NdTe2 (P4/nmm) by revTPSS -> formation energy -1.36 eV/atom
Tl2S (R3) by DFT-r2SCAN -> formation energy -0.44 eV/atom; vs experiment: Tl2S (anti-CdI2 type): formation enthalpy -97 kJ/mol, or -0.335 eV/atom
Sc5Sn3 intermetallic (#193) by DFT-PBE -> formation energy -0.69 eV/atom
thallium chromium selenide (TlCr5Se8) (#12) by r²SCAN+D4 -> formation energy -0.86 eV/atom
wurtzite-stannite Cu2S4SiZn by optB88-vdW -> formation energy -0.61 eV/atom
D03-ordered AlFe3 by r²SCAN+D3 -> formation energy -0.15 eV/atom; vs experiment: formation enthalpy -78 kJ/mol (assessed experimental data)
titanium silicide (Ti5Si3) (#193) by DFT-r2SCAN -> formation energy -0.80 eV/atom; vs experiment: formation enthalpy -579.8 kJ/mol, or -0.7512 eV/atom (298 K)
Rb5Li6B11O22 (C2) by DFT-HSE06 -> formation energy -2.43 eV/atom
gallium fluoride (GaF3) (#167) by r²SCAN+D4 -> formation energy -2.92 eV/atom; vs experiment: formation enthalpy -278 kcal/mol, or -3.01 eV/atom (single crystal, 298 K)
A15 AuNb3 by MS2 -> formation energy -0.15 eV/atom
gadolinium silicide (GdSi) (#62) by PBE+D3 -> formation energy -0.88 eV/atom
sodium cobalt oxide (Na7Co2O6) (#15) by r²SCAN+U -> formation energy -1.45 eV/atom
cubic perovskite KMnF3 (Pm-3m) by rev-vdW-DF2 -> formation energy -2.68 eV/atom
LaB6 (Pm-3m) by DFT-r2SCAN -> formation energy -0.63 eV/atom; vs experiment: formation enthalpy -400 kJ/mol (cubic hexaboride)
C15 Co2Ta by MACE-MPA-0 (a learned potential that was trained on PBE), at its own relaxed structure and not DFT's -> formation energy -0.22 eV/atom
Mn5Si3-type Si3Zr5 by MACE-MPA-0 (a learned potential that was trained on PBE), at its own relaxed structure and not DFT's -> formation energy -0.81 eV/atom; vs experiment: formation enthalpy -138 kcal/mol, or -0.748 eV/atom (298 K)